La4 O7 S3 Si2 (space group I4$_{1}$/amd) | r²SCAN | bulk modulus 113 GPa
mercury(II) metavanadate (HgV$_{2}$O$_{6}$) (space group C2/m) | r2SCAN+D4 | energy above competing phases -14 meV/atom
BeCdGe2As4 (space group I-4) | r²SCAN | lattice thermal conductivity along a at 300 K by the Boltzmann equation in r2SCAN 15.13 W/(m K) | lattice thermal conductivity along b at 300 K by the Boltzmann equation in r2SCAN 15.13 W/(m K) | lattice thermal conductivity along c at 300 K by the Boltzmann equation in r2SCAN 12.00 W/(m K) | free path beyond which half of the heat is carried at 300 K by the Boltzmann equation in r2SCAN 281.8 nm | mean lattice thermal conductivity with one isotope of each element at 300 K by the Boltzmann equation in r2SCAN 14.62 W/(m K) | share of the heat-carrying phonons' scattering that is by four-phonon collisions at 300 K by the Boltzmann equation in r2SCAN 10.5 %
As1 Li6 Pd5 (space group P$\bar{6}$2m) | r²SCAN | density 6.45 g/cm³ | energy above competing phases 75 meV/atom | cohesive energy 3.18 eV/atom | states at Fermi level 0.31 per eV per atom
CuO (space group Pnma) | r2SCAN+U | volume 10.1 Å³ per atom [experimental value: CuO (C2/c): volume 10.13 Å³/atom (diffraction)]
CsKLiBiO3 (space group P213), temperature: 300 | Boltzmann equation in PET-MAD, on a structure that the potential relaxed and DFT didn't | mean lattice thermal conductivity at 300 K by the Boltzmann equation in a learned potential 0.71 W/(m K) | lattice thermal conductivity in its best direction at 300 K by the Boltzmann equation in a learned potential 0.71 W/(m K) | lattice thermal conductivity in its worst direction at 300 K by the Boltzmann equation in a learned potential 0.71 W/(m K) | ratio of the best direction's lattice thermal conductivity to the worst's at 300 K by the Boltzmann equation in a learned potential 1.00 | mean lattice thermal conductivity with one isotope of each element at 300 K by the Boltzmann equation in a learned potential 0.71 W/(m K) | mean width of the phonons, as a share of their frequency, at 300 K by the Boltzmann equation in a learned potential 4.70 %
ordered Mg$_{0.5}$Cd$_{0.25}$Zn$_{0.25}$Sb$_{2}$ (space group C222), temperature: 300 | Boltzmann equation in PET-MAD, on a structure that the potential relaxed and DFT didn't | share of the lattice thermal conductivity that is tunnelling between modes at 300 K by the Boltzmann equation in a learned potential 4.60 % | share of the heat-carrying phonons' scattering that is by four-phonon collisions at 300 K by the Boltzmann equation in a learned potential 13.4 % | free path beyond which half of the heat is carried at 300 K by the Boltzmann equation in a learned potential 45.8 nm | lattice thermal conductivity along a at 300 K by the Boltzmann equation in a learned potential 1.42 W/(m K) | lattice thermal conductivity along b at 300 K by the Boltzmann equation in a learned potential 1.99 W/(m K) | lattice thermal conductivity along c at 300 K by the Boltzmann equation in a learned potential 2.09 W/(m K)
rock-salt YTe (space group Fm-3m) | r2SCAN+rVV10 | net moment 0.00 μB per atom
MoSe2 (space group R3m) | HSE06+D3 | static permittivity 13.9 [experimental value: MoSe2 (2H, P63/mmc): static permittivity 17.8 (in the basal plane, infrared reflectivity)]
Ag2CdSnSe4 (space group Pmn21) | r²SCAN | lattice thermal conductivity along a at 300 K by the Boltzmann equation in r2SCAN 0.68 W/(m K) | lattice thermal conductivity along b at 300 K by the Boltzmann equation in r2SCAN 0.46 W/(m K) | lattice thermal conductivity along c at 300 K by the Boltzmann equation in r2SCAN 0.64 W/(m K) | free path beyond which half of the heat is carried at 300 K by the Boltzmann equation in r2SCAN 16.5 nm | mean lattice thermal conductivity with one isotope of each element at 300 K by the Boltzmann equation in r2SCAN 0.60 W/(m K) | share of the heat-carrying phonons' scattering that is by four-phonon collisions at 300 K by the Boltzmann equation in r2SCAN 35.5 %
B1 C1 Cu1 F4 O1 (space group R3m) | r2SCAN+U+rVV10 | shear modulus 3 GPa | Young's modulus 9 GPa
Cs3 Sb1 Te4 (013) surface (space group Pnma) | r2SCAN+rVV10 | surface energy 0.24 J/m²
Cu2 Nb1 O11 Ta3 (space group C2/c) | r2SCAN+U | net moment 0.00 μB per atom
Ga4 Hg2 Mn1 Sn2 (space group P2/m) | r²SCAN | energy of formation 0.06 eV per atom
Be2 K1 Pt2 (space group I4/mmm) | r²SCAN | density 7.55 g/cm³ | energy above competing phases 183 meV/atom | cohesive energy 4.39 eV/atom | states at Fermi level 0.21 per eV per atom
La1 S1 Se1 (001) surface (space group P2$_{1}$/c) | r²SCAN | surface energy 0.60 J/m²
gallium(II) oxide (GaO) (space group I4/mmm), (101) slab | r²SCAN | surface energy 0.68 J/m²
Ag9 Au6 K1 Rb2 (space group P6/mmm) | r²SCAN | net moment 0.00 μB per atom
O6 Pb1 Sn1 Ti1 Zr1 (space group R3m) | r²SCAN | shear modulus 42 GPa | Young's modulus 114 GPa
lead(II) carbonate (PbCO$_{3}$) (space group P3$_{2}$21) | rev-vdW-DF2 | energy of formation -1.45 eV per atom [experimental value: PbCO3 (cerussite, Pnma): formation enthalpy -699.2 kJ/mol (298.15 K)]
Ba5 Nb3 O13 Zr1 (space group I4mm) | r²SCAN | net moment 0.00 μB per atom
ordered Hf$_{0.5}$Ti$_{0.5}$Os (space group Fm$\bar{3}$m) | r²SCAN | net moment 0.00 μB per atom
Ca1 N1 O3 Sc3 (space group Pm$\bar{3}$m) | r²SCAN | bulk modulus 179 GPa
Cu1 Mg1 P1 (space group F$\bar{4}$3m) | r²SCAN | density 4.05 g/cm³ | energy above competing phases 57 meV/atom | cohesive energy 3.45 eV/atom